Calculated properties

As measured, Mo2NiB2 (Immm) has a volume of 10.23 Å³/atom (diffraction). r²SCAN predicts that orthorhombic Mo₂NiB₂ has a cell volume per atom of 10.2 Å³ per atom.